Computed values

| Formula | Space group | Case | Method | Calculated direct band gap [eV] | observed |
|---|---|---|---|---|---|
| BeAl2O4 | Pnma | - | HSE06@PBE | 7.942 | band gap = 9.0 eV (approximate value) |
| YInF6 | P4/mmm | -0.75% biaxial strain in the (110) plane | HSE06@PBE | 7.306 | - |
| cubic strontium fluoride | No. 225 | +2% biaxial (110) strain at constant perpendicular cell length | HSE06@PBE | 8.933 | - |
| Mg3Zn5O8 | P3m1 | P3m1 order with 38% unlike pairs | HSE06 | 3.162 | - |
| PbGa2O4 | Ama2 | - | PBEsol | 3.471 | - |
| ordered Mg₀.₅Zn₀.₂₅Cd₀.₂₅O | No. 115 | - | HSE06@PBE | 2.981 | - |
| TlTaO₃ | No. 57 | - | LDA | 3.055 | - |
| coesite (SiO2) | C2/c | -3% biaxial strain in the (001) plane | optB88-vdW | 6.207 | unstrained SiO2 (P42/mnm): optical gap = 8.75 eV (single crystal, 290 K, optical absorption threshold) |
| ScInGa₂O₆ | No. 8 | +2% biaxial (001) strain at constant perpendicular cell length | PBE | 1.618 | - |
| Cd₃In₂GeO₈ | No. 8 | ε_biax = +1.5% in the (001) plane | PBE | 0.433 | - |
| Al3TaO7 | C2221 | - | HSE06 | 4.563 | - |
| lithium bismuthate | No. 167 | ε_biax = -2% in the (0001) plane | PBE0@PBE | 2.355 | unstrained LiBiO3 (Pccn): optical gap = 1.63 eV (diffuse reflectance) |